{"formula": "Fe2Al3", "sg": "P-3m1, #164", "xc": "LDA (VWN)", "remark": "not the ground state", "net moment [μB per atom]": 0.6}
{"formula": "V2Co3", "sg": "I4/mmm, #139", "xc": "DFT-r2SCAN", "remark": "doubtful", "net moment [μB per atom]": 0.4}
{"formula": "Mg2Mn3O8", "sg": "P63mc, #186", "xc": "DFT (LDA)", "net moment [μB per atom]": 0.7}
{"formula": "V2FePd5", "sg": "I4/mmm", "case": "on the lattice of Co2FePd5", "xc": "WC", "net moment [μB per atom]": 0.5}
{"formula": "NbFePt2", "sg": "P4/mmm", "xc": "r2SCAN+rVV10", "net moment [μB per atom]": 0.4}
{"formula": "Ag2FeSnS4", "sg": "Fmm2, #42", "xc": "OFR2", "net moment [μB per atom]": 0.0}
{"formula": "L10 CoPt", "sg": "P4/mmm, #123", "case": "-1% uniaxial strain along [001]", "xc": "DFT-PBEsol", "net moment [μB per atom]": 1.1, "experimental value": "unstrained CoPt (P4/mmm): net moment 1.2 μB/atom"}
{"formula": "Ni2InF8", "sg": "C2/m, #12", "xc": "PBEsol+SOC", "remark": "not the ground state", "net moment [μB per atom]": 0.3}
{"formula": "HfMnRu2", "sg": "P4/mmm, #123", "case": "on the lattice of NbMnRu2", "xc": "optB88-vdW+SOC", "net moment [μB per atom]": 0.8}
{"formula": "Nd2Ni2Ga", "sg": "Immm, #71", "xc": "HISS", "net moment [μB per atom]": 1.2}
{"formula": "MnAg2AuS4", "sg": "I-42m, #121", "case": "+0.5% biaxial strain in the (001) plane", "xc": "DFT (LDA)", "net moment [μB per atom]": 0.3}
{"formula": "LaMnSbO6", "sg": "P312, #149", "case": "-2% biaxial strain in the (10-10) plane", "xc": "mTASK", "net moment [μB per atom]": 0.3}